{"compound": "NaLa2SbO6", "space_group": "R-3", "method": "r2SCANh", "mean atomic volume [A^3/atom]": 13.7}
{"compound": "manganese nickel antimonide MnNi3Sb2", "space_group": "R-3m", "method": "r2SCAN+rVV10", "ρ_calc [g/cm3]": 8.18, "decomposition energy ΔEd (compound minus competing phases) [meV per atom]": 129, "cohesive energy [eV/atom]": 4.13, "DOS(EF) [per eV per atom]": 0.63}
{"compound": "gallium aluminum oxide GaAlO3", "space_group": "R3c", "method": "AFQMC on the volume (with the RPA's size correction and r2SCAN's curve)", "volume from auxiliary-field quantum Monte Carlo [A^3/atom]": 9.11, "AFQMC bulk modulus [GPa]": 243}
{"compound": "barium chromium osmium oxide Ba2CrOsO6", "space_group": "P-6m2", "method": "r²SCAN", "ρ_calc [g/cm3]": 7.56, "decomposition energy ΔEd (compound minus competing phases) [meV per atom]": 19, "cohesive energy [eV/atom]": 5.66}
{"compound": "AgFeOBr2", "space_group": "P2_1/c", "method": "r2SCAN+U+rVV10", "calculated Eg [eV]": 0.20}
{"compound": "barium samarium cobalt oxide BaSm2CoO5", "space_group": "Immm", "method": "GGA-PBE", "mean atomic volume [A^3/atom]": 14.6, "measured": "volume = 14.54 Å³/atom (diffraction)"}
{"compound": "copper cobalt fluoride CuCo2F6", "space_group": "C2/m", "method": "r2SCAN+U", "E_f [eV/atom]": -2.14}
{"compound": "U2CuP3S", "space_group": "P4/nmm", "method": "r²SCAN", "maximum on-site magnetic moment [μB]": 2.22, "magnitude of the spin polarisation P at the Fermi energy [%]": 0.0}
{"compound": "nickel boride NiB", "space_group": "P2_13", "method": "GGA-PBE", "E_f [eV/atom]": -0.04, "measured": "NiB (orthorhombic, Cmcm): formation enthalpy = -46.4 kJ/mol (298 K)"}
{"compound": "K3MoF6", "space_group": "Fm-3m", "method": "GGA-PBE", "maximum on-site magnetic moment [μB]": 1.68, "magnetic polarization J [T]": 0.00, "energy change from FM to the most stable non-FM ordering [meV per magnetic atom]": -1}
{"compound": "AgCoNI3", "space_group": "P-31m", "method": "r2SCAN+U+rVV10", "calculated minimum direct band gap [eV]": 1.18}
{"compound": "Al3BC", "space_group": "R3m", "method": "r²SCAN", "magnetic moment [μ_B/atom]": 0.00}